Computed values

GGA-PBEsol run on CeB2C2 (P4/mbm) finished: D(E) averaged from about 0.2 eV below to about 0.2 eV above EF = 0.862 states/eV per atom, largest on-site spin moment = 0.000 μ_B [experiment: ordered moment 1.5 μB (for Ce, 4.7 K, neutron powder diffraction)]
r²SCAN run on 1T-CrSe2, +1.5% biaxial strain parallel to (0001) finished: D(E) averaged from about 0.2 eV below to about 0.2 eV above EF = 0.493 states/eV per atom, mean Fermi speed = 4.770 10⁵ m/s, spin polarization around the Fermi energy = 49.87 %, largest on-site spin moment = 2.872 μ_B